DFT results

When Al6As5P in C2, no. 5 is calculated with DFT (LDA), the calculated maximum bandgap in the neighbourhood of the Fermi energy is 1.283 eV and the calculated HOMO-LUMO energy gap ΔEHL is 1.283 eV. We ran DFT-HSE06 on Cr substituting for Cd in zinc-blende CdS in F-43m (1 in 16) (remark: doubtful: differences from other cells or methods may come from unequal k-meshes, smearings or other settings) and found that its calculated maximum bandgap in the neighbourhood of the Fermi energy is 1.094 eV and its calculated HOMO-LUMO energy gap ΔEHL is 1.094 eV. When undoped CdS (sphalerite, F-43m) is measured, the band gap is 2.42 eV (298 K). When a nitrogen-on-oxygen substitution (site 4 of 7) in Mg4O7Zn3 in Imm2, no. 44 (7.14% N) is calculated with DFT-PBEsol, the calculated maximum bandgap in the neighbourhood of the Fermi energy is 1.860 eV and the calculated HOMO-LUMO energy gap ΔEHL is 0.000 eV. When Rb substituting for Cs (next to 1 Cl and 5 I) in Cs4ClI3 in Cmmm (1 in 16) is calculated with evGW0@PBEsol, the calculated maximum bandgap in the neighbourhood of the Fermi energy is 6.063 eV and the calculated HOMO-LUMO energy gap ΔEHL is 6.063 eV. We ran DFT-HSE06 on Ga substituting for Pb in CsPbBr3 in R-3c (1 in 6) (remark: doubtful) and found that its calculated maximum bandgap in the neighbourhood of the Fermi energy is 0.921 eV, its total spin moment per cell is 0.500 μ_B and its maximum site-projected spin moment is 0.183 μ_B. When a neutral Ga vacancy (site 2 of 2) in InGa3Al2N6 in P2 (24-atom cell) is calculated with DD-PBE0 (remark: doubtful: the run may have ended in a false, metastable or unconverged electronic or spin state), the calculated maximum bandgap in the neighbourhood of the Fermi energy is 1.025 eV, the total spin moment per cell is 1.001 μ_B and the maximum site-projected spin moment is 0.539 μ_B. When a neutral missing bromine atom in actinium oxybromide (AcOBr) in P4/nmm, no. 129 (24-atom cell) is calculated with DD-r2SCANH, the calculated maximum bandgap in the neighbourhood of the Fermi energy is 3.908 eV, the calculated HOMO-LUMO energy gap ΔEHL is 1.664 eV, the total spin moment per cell is 1 μ_B and the maximum site-projected spin moment is 0.028 μ_B. We ran SCAN on CsAgSe4 in P212121 and found that its calculated maximum bandgap in the neighbourhood of the Fermi energy is 1.520 eV and its calculated HOMO-LUMO energy gap ΔEHL is 1.520 eV. Measurements on it find a band gap of 1.63 eV (optical diffuse reflectance).